DFT results

Compound & Symmetry & Case & Theory & Remark & Result & experimental value \\
\hline
ordered K$_{0.875}$Li$_{0.125}$ScCl$_2$F$_2$ & C2, monoclinic & - & HSE06 & - & calculated VBM–CBM gap 6.04 eV & - \\
KZrS$_2$ & R$\bar{3}$m, rhombohedral & - & PBE & - & magnetic moment per atom 0.00 μB/atom & - \\
NaYSi$_2$N$_4$ & I$\bar{4}$, tetragonal & - & PBEsol ΔSCF, scaled to measurement & - & first 4f-to-5d absorption energy E$_{abs}$ of Ce(III) 3.01 eV; E$_{em}$(Ce³⁺, 5d → 4f) 2.87 eV & - \\
TiCoGa4Ge & P4/mmm & - & BEEF-vdW & - & ρ 6.81 g/cc; electronic density of states at the Fermi level N(E$_F$) 0.45 per eV per atom & - \\
diamond C(111) with coverages θ_F = 2/3 and θ_H = 1/3 & - & - & HSE06 & - & IE 7.29 eV; electron affinity 1.97 eV & - \\
4H-Ag & P63/mmc & - & r²SCAN & - & formation energy 0.00 eV per atom & - \\
BiGaS3 & Ama2 & - & HSE06 & - & calculated minimum direct band gap 2.45 eV & - \\
B19 WIr & Pmma & (100) surface & PBE & - & γ$_{surf}$ 2.65 J/m2 & - \\
1250 °C-annealed AlN with a GaN content of 2% and magnesium doping of 10^15.2 cm⁻³ (growth conditions: 1250 °C, anion share 1, 10^0 bar hydrogen) & - & - & VASP (PBEsol with hybrid band edges) & hydrogen from H2 or its compound with the anion, whichever gives it the lower chemical potential & acceptor level measured from the valence-band edge 1.20 eV & - \\
GaSe, doped with 10^17.55 cm⁻³ Cd, grown at 800 °C with anion share 1 & - & - & HSE06 defect energies in mass action & - & log₁₀ of the hole density in cm⁻³ 16.12; log10 of the compensating charge density in e/cm³ 14.85 & - \\
LaB$_2$N$_3$ & P6/mmm, hexagonal & (10$\bar{1}$0) surface & HSE06, with the vacuum from r²SCAN+rVV10 & - & E$_{vac}$ − E$_{VBM}$ (HSE06) 5.46 eV; hybrid-functional (HSE06) electron affinity at the most stable facet 4.31 eV & - \\
SiGeO$_4$ in the SSZ-35 (STF) framework at 2 bar and 320 K & - & - & PBE-D3(BJ) & - & energy relative to quartz 17.8 kJ/mol per T & - \\
Li$_2$BeSiO$_4$ & Pc, monoclinic & - & r²SCAN & - & formation energy -2.83 eV per atom & - \\
L11 PtCu & - & (01$\bar{1}$2) surface & r²SCAN & - & molecular CH$_4$ adsorption energy (DFT, r2SCAN) -0.08 eV; r²SCAN co-adsorption energy of adjacent CH$_4$ fragments -0.03 eV & - \\
BaTh3Cu2Ge4 & R-3m & - & r²SCAN, with faces that PET-OMat relaxed and DFT didn't & - & formation energy of a 5 nm nanoparticle (slabs relaxed with an MLIP only) -0.558 eV per atom & - \\
2H-WS$_2$ & - & - & HSE06 & - & calculated VBM–CBM gap 1.60 eV & band gap 1.32 eV (indirect, bulk) \\
Na$_2$HfCl$_6$ & C2/m, monoclinic & - & HSE06 & - & calculated minimum direct band gap 1.55 eV & - \\
MgAu$_3$ & P6$_3$/mmc, hexagonal & (30$\bar{3}$1) surface & r²SCAN & - & γ$_{surf}$ 0.98 J/m2 & - \\
Br|Ge1Si1|Br at +2% strain with 5×10¹² electrons per cm² & - & - & VASP (PBE, rigid bands) & - & Stark-effect gap shift ΔE$_g$ 31 meV; CET 1.92 nm & - \\
CaSnAs2 & I4/mcm & - & r²SCAN+rVV10 & - & ρ 5.36 g/cc; energy relative to competing phases 51 meV atom⁻¹; cohesive energy 3.63 eV per atom & - \\
L10 PdZn & P4/mmm, tetragonal & - & r²SCAN & - & magnetic moment per atom 0.00 μB/atom & - \\
Si: the Si(001) surface with 1 C, 2 Ge and 1 H added, structure 87b69d & - & - & r²SCAN & - & E$_{rel}$ (start = 0) -0.51 eV & - \\
HgCl2 & Pnma & - & HSE06+D3 & - & calculated minimum direct band gap 4.26 eV; ρ 5.55 g/cc; energy relative to competing phases -108 meV atom⁻¹ & band gap 4.4 eV, density 5.44 g/cm³ \\
Pt$_3$In$_8$ & Pm$\bar{3}$m, cubic & (110) surface & r²SCAN+rVV10 & - & γ$_{surf}$ 1.03 J/m2 & - \\
Sm$_3$Sc$_3$Pd$_2$Ag & P$\bar{6}$2m, hexagonal & - & r²SCAN & - & ρ 6.88 g/cc; electronic density of states at the Fermi level N(E$_F$) 0.827 per eV per atom & - \\
SrCuSi & P6$_3$/mmc, hexagonal & (10$\bar{1}$2) surface & r²SCAN & - & γ$_{surf}$ 0.85 J/m2 & - \\
MoS2: monolayer MoS2 with 1 Mo, 1 N and 2 O added, and 2 S removed, structure 824c5c & - & - & our DFT code (PBEsol) & - & E$_{rel}$ (start = 0) 1.70 eV & - \\
LiZnInO3 & Imm2 & - & r²SCAN & - & formation energy -1.80 eV per atom & - \\
YbCu4Ag & F-43m & - & r²SCAN & - & ρ 10.07 g/cc; energy relative to competing phases -11 meV atom⁻¹; cohesive energy 3.59 eV per atom; electronic density of states at the Fermi level N(E$_F$) 0.71 per eV per atom & - \\
Ba4Bi2O & I4/mmm & - & HSE06 & - & calculated VBM–CBM gap 1.05 eV & - \\
HfIrPt & Pnma, orthorhombic & (001) surface & r²SCAN & - & work function Φ 3.84 eV & - \\
Ba2PtAu & Fm-3m & (111) surface & r²SCAN & - & γ$_{surf}$ 0.56 J/m2 & - \\